| crystal | symmetry | case | method | remark | formation enthalpy [eV atom⁻¹] | observed |
|---|---|---|---|---|---|---|
| TaWSe4 | P-6m2 | - | rev-vdW-DF2 | - | -0.67 | - |
| HfZrNb2N4 | Pmc21 | 2 + 2 superlattice | DFT (PBE) | - | -1.39 | - |
| Ge1 O2 Sn1 Sr6 | P4/mmm | 1:1 superlattice | r2SCAN meta-GGA | - | -1.64 | - |
| Cd1 Hg1 S2 Se2 Zn2 | P3m1 | 1:1 superlattice | DFT (PBEsol) | - | -0.54 | - |
| NbW2 | Fmmm | - | DFT (PBEsol) | - | -0.06 | - |
| Ge1 Rh2 Si1 | Pmc21 | 3:3 superlattice | r2SCAN meta-GGA | - | -0.71 | - |
| Cd1 Cs2 I6 Sn1 | P4/m | - | PET-OMat-S (machine-learned potential) | - | -1.08 | - |
| Ag1 Cu1 Pd1 Sn1 | Pm | - | DFT (PBEsol) | - | -0.18 | - |
| Na2Bi2S3Te | Cm | - | PET-OMat-S (machine-learned potential) | - | -0.67 | - |
| Ca1 La1 Pb1 Sn5 | Pmm2 | 3:3 superlattice | DFT (PBEsol) | - | -0.53 | - |
| Cu2ScGaO4 | P-3m1 | 1 + 1 superlattice | DFT (PBEsol) | - | -1.88 | - |
| GaAl2PAs2 | Imm2 | - | DFT (PBE) | - | -0.47 | - |
| Li4Cu2GeSb | P-4m2 | 1 + 1 superlattice | DFT (PBE) | - | -0.38 | - |
| Ni1 Pd1 Pt2 Si4 | Pm | 2:2 superlattice | MACE-MPA-0 (machine-learned potential) | - | -0.59 | - |
| Mo1 S4 Ta1 | Cm | - | r2SCAN+D3(BJ) | - | -1.17 | - |
| CsRbO2 | Pmmm | 2 + 2 superlattice | DFT (PBE) | doubtful: it includes the strain energy of another functional's geometry | -0.92 | - |
| AlInB2Sb4 | P-4m2 | 1 + 1 superlattice | MACE-MPA-0 (machine-learned potential) | doubtful: it relaxed to a cell whose proportions differ from the given one's by over 8% | 0.26 | - |
| S1 Se1 Te2 V1 W1 | P3m1 | 1:1 superlattice | PBE+D3(BJ) | - | -0.48 | - |
| In2Al4As4BiP | P3m1 | 1 + 1 superlattice | r2SCAN meta-GGA | - | -0.41 | - |
| C2 Cd1 O6 Zn1 | R-3 | 1:1 superlattice | DFT (PBEsol) | - | -1.46 | - |
| Fe2 Pd1 Pt1 | Pmmm | - | rSCAN | doubtful: it includes the strain energy of another functional's geometry | -0.22 | - |
| Fe4 Mn1 Pd2 Pt1 | Pmmm | 1:1 superlattice | rSCAN | doubtful: it includes the strain energy of another functional's geometry | -0.08 | - |
| WMoSe2S2 | P-6m2 | 2 + 2 superlattice | PET-OMAD-S+D3(BJ) (machine-learned potential) | - | -0.83 | - |
| Hf1 O8 Si1 Sn1 Zr1 | Pmm2 | 2:2 superlattice | revTPSS | doubtful: it includes the strain energy of another functional's geometry | -2.73 | - |
| tetragonal perovskite KNbO3 | - | - | DFT (PBE) | - | -2.53 | KNbO3 (orthorhombic perovskite, Amm2): formation enthalpy -1336 kJ/mol (powder, 298 K, oxide melt solution calorimetry with thermochemical cycle) |
| TiVSiGe | Pmmn | 1 + 1 superlattice | r2SCAN meta-GGA | - | -0.36 | - |
| Ge1 Si7 Ta4 | Imm2 | - | DFT (PBE) | doubtful: it includes the strain energy of another functional's geometry | -0.36 | - |
| Ba1 Hf1 O6 Sr1 Zr1 | P4/mmm | 2:2 superlattice | WC | doubtful: it includes the strain energy of another functional's geometry | -3.52 | - |
| Bi1 In1 Se1 Te2 | - | isolated sheet | DFT-LDA | doubtful: it includes the strain energy of another functional's geometry | -0.24 | - |
| Nb1 O8 Ta1 Y2 | P1 | 1:1 superlattice | PW91 | doubtful: it includes the strain energy of another functional's geometry | -3.21 | - |
| As2 Mo1 Nb1 | P21/m | - | DFT (PBEsol) | doubtful: it includes the strain energy of another functional's geometry | -0.45 | - |
| CdAlGaS4 | I-4 | 1 + 1 superlattice | DFT (PBE) | - | -0.83 | - |